Task: estimate the r2SCAN meta-GGA result for LaAl$_2$As$_2$ [P-3m1, no. 164].
Answer: formation enthalpy -0.65 eV/atom

Q: What does GGA-PBEsol give for gamma titanium monoaluminide?
A: The intrinsic resistivity at 300 K is 19.8 μΩ·cm.
In the lab, TiAl (phase not stated) shows a resistivity of 48.5 μΩ cm (fused sample).

Q: What does DFT-LDA give for galena (PbS) [Fm-3m] (started as Pmmn) (remark: doubtful)?
A: The Grüneisen parameter at room temperature is 2.029.
In experiments on it, the Grüneisen parameter is 2 (NaCl type).

Q: What does r2SCAN meta-GGA give for SnSiO4 [Cmmm]?
A: The volume is 9.9 Å³ per atom.

Q: What does PET-OMat-S+D3(BJ) (machine-learned potential) give for MoSeTe [R3m, no. 160]?
A: The elastic stiffness constant C$_{44}$ is 19.48 GPa and the Hill-averaged Poisson ratio is 0.223.

Task: estimate the GGA-PBEsol result for layered LiRhO$_2$ [R-3m, no. 166].
Answer: elastic stiffness constant C$_{33}$ 162.6 GPa, elastic stiffness constant C$_{44}$ 35.33 GPa, Hill-averaged Poisson ratio 0.328, v$_L$ (polycrystal) 5.616 km/s, speed of sound (shear waves, polycrystal) 2.844 km/s and elastic Debye temperature θ$_D$ 450.8 K

Task: estimate the GGA-PBEsol result for TaSiC2 [P-4m2].
Answer: density of states within about 0.2 eV of the Fermi energy 0.509 states/eV per atom, average v$_F$ 4.053 10⁵ m/s, VRH shear modulus G 58.73 GPa, Hill-averaged Young's modulus 160.8 GPa, elastic stiffness constant C$_{11}$ 357.9 GPa and elastic stiffness constant C$_{12}$ 93.89 GPa

Q: What does GGA-PBE give for 3R-calcium disilicide [R-3m, no. 166]?
A: The ρλ perpendicular to the c-axis is 41.66 10⁻¹⁶ Ω m² and the ρ$_{0λ}$ along c is 36.20 10⁻¹⁶ Ω m².

Task: estimate the r2SCAN meta-GGA result for Ni$_3$PdIn$_2$ [P-6m2, no. 187].
Answer: ρ$_{0λ}$ along c 15.57 10⁻¹⁶ Ω m²

Q: What does PET-OMAD-S (machine-learned potential) give for LuIn$_3$ [Pm-3m, no. 221]?
A: The VRH shear modulus G is 19.61 GPa, the Hill-averaged Young's modulus is 53.29 GPa, the elastic stiffness constant C$_{11}$ is 80.60 GPa, the elastic stiffness constant C$_{12}$ is 53.88 GPa, the elastic stiffness constant C$_{44}$ is 25.37 GPa and the Hill-averaged Poisson ratio is 0.358.

Q: What does GLLB-SC give for BeZn$_2$S$_3$ [P3m1, no. 156]?
A: The harmonic average of the effective mass of holes over crystal directions is 0.477 mₑ.

Q: What does r2SCAN meta-GGA give for Na$_2$HgS$_2$ [I4/mmm, no. 139] (remark: doubtful)?
A: The formation enthalpy is -0.91 eV/atom.

Task: estimate the PET-OMAD-S (machine-learned potential) result for ordered Cd$_{0.5}$Hg$_{0.5}$Te [P3m1, no. 156].
Answer: incompressibility 40 GPa

Task: estimate the GW (G0W0@LDA) result for Mg2Si [Fm-3m].
Answer: computed energy band gap 0.64 eV
Experiment gives it a band gap of 0.78 eV (optical indirect gap).

Q: What does optB86b-vdW give for Zn$_3$Ga$_2$ [R-3m, no. 166] (cell parameters taken from Li$_3$Ga$_2$)?
A: The computed energy band gap is 0.00 eV.

Task: estimate the PET-OMAD-S (machine-learned potential) result for niobium(III) nitride [I4$_1$md, no. 109].
Answer: incompressibility 294 GPa
As measured, NbN (hexagonal epsilon, P63/mmc) has a bulk modulus of 373 GPa (ceramic, 300 K, ultrasonic measurements).